First-principles data

According to r2SCAN, CsRbIrCl4Br2 [I-4m2] (+1.2% biaxial strain in the (001) plane) has a lattice parameter a of 7.533 Å, a length of lattice vector c of 9.668 Å, a D_calc of 4.311 g/cm^3, an average nearest-neighbor distance ⟨dNN⟩ of 2.654 Å, a min. Br–1NN distance of 2.466 Å and a longest center-to-vertex distance in the Br coordination polyhedron of 2.466 Å.

According to PBEsol, Ni2Cu4Al [R3m] (-0.8% biaxial strain in the (0001) plane) has an ε⊥ (normal to the (0001) plane) of 0.515 %.

At the PBEsol level, Mg2Y2O5 [P63/mmc] (on the lattice of Mg2Sc2O5) (remark: doubtful) shows a harmonic mean of the directional hole effective masses of 1.372 mₑ.

According to r2SCAN, CrZn12 [Im-3] (remark: not the ground state; doubtful) has a V/N of 15.0 Å³/atom.

According to r2SCAN, Ir7In [Fm-3m] has a D_calc of 20.44 g/cm^3, an average nearest-neighbor distance ⟨dNN⟩ of 2.758 Å, a lattice parameter a of 7.800 Å and an In-site bond length averaged over the 12 nearest neighbours of 2.758 Å.

At the PBEsol level, Sr2CaGa2As4 [C2/m] (on the lattice of Sr2CaIn2As4) shows a density of states within about 0.2 eV of the Fermi energy of 0.119 states/eV per atom.

According to HSE06, ordered Cd0.5Mg0.375Zn0.125S0.25Te0.75 [Cm] has a calculated VBM–CBM gap of 1.79 eV.

At the EAM (force field) level, Fe5Pd [P-3m1] shows a V/N of 12.5 Å³/atom.

At the PET-MAD-S 1.6 (machine-learned potential) level, CaAuBi [P63mc] (+3% biaxial strain in the (0001) plane) shows a V/N of 27.2 Å³/atom. Experimentally, unstrained CaAuBi (F-43m) has a volume of 26.80 Å³/atom (diffraction).

According to PBEsol, B2 TiPd [Pm-3m] (at 7.5 GPa) has a density of states within about 0.2 eV of the Fermi energy of 1.481 states/eV per atom and a mean Fermi velocity ⟨vF⟩ of 3.742 10⁵ m/s.

At the PBEsol level, BeZnGe2N4 [I-42m] (remark: doubtful: it relaxed to a cell whose proportions differ from the given one's by over 8%) shows a ΔE vs. I-4 order of -4.404 meV atom⁻¹.

According to HSE06, Rh2CoPb [I4/mmm] (remark: doubtful: it includes the strain energy of another functional's geometry) has a formation enthalpy of -0.25 eV/atom.

According to PBEsol, V2SnO6 [P-31m] (spins alternating (0001) planes) has a V/N of 10.4 Å³/atom.

According to r2SCAN, ordered Mo0.5W0.5Co2Ni [Cmmm] (-1.2% biaxial strain in the (010) plane) has a lattice parameter a of 5.041 Å, a lattice parameter b of 7.088 Å, a length of lattice vector c of 5.042 Å, a D_calc of 11.67 g/cm^3, an average nearest-neighbor distance ⟨dNN⟩ of 2.513 Å and a min. Mo–1NN distance of 2.513 Å.

At the PBEsol+D3 level, CuAgF2 [Pmma] (remark: doubtful: it relaxed to a cell whose proportions differ from the given one's by over 8%) shows a V/N of 12.0 Å³/atom.

At the TASK level, Heusler MnCo2Ge (-0.8% biaxial strain in the (001) plane) shows a calculated VBM–CBM gap of 0.00 eV. In experiments on unstrained MnCo2Ge (L21 Heusler, Fm-3m), the band gap is 0 eV (metallic, no gap).

At the r2SCAN level, ordered Mo0.5W0.5Se3 [P4mm] shows a formation enthalpy of 0.08 eV/atom.

According to PET-OMat-S (machine-learned potential), Sr2VGeO6 [Fm-3m] has a V/N of 11.7 Å³/atom.

According to r2SCAN, Mg2TaN3 [C2/c] has a harmonic mean of the directional hole effective masses of 0.606 mₑ.

According to MACE-MPA-0 (machine-learned potential), CoNiSi [Pnma] has a V/N of 10.7 Å³/atom.

According to r2SCAN, Ni3In2Bi [P-6m2] has a V/N of 17.8 Å³/atom.

According to PBEsol, y-Y2Si2O7 (+1% biaxial strain in the (010) plane) has an average electron effective mass of 0.47 mₑ.

According to r2SCAN, chalcopyrite AgAlS2 [I-42d] (remark: doubtful) has a harmonic mean of the directional hole effective masses of 1.271 mₑ.

According to r2SCAN+D3(BJ), C14H12F12I2N2 [P-1] (at 4 GPa) has a longest center-to-vertex distance in the I coordination polyhedron of 2.154 Å and a dilatation ΔV/V of -17.59 %.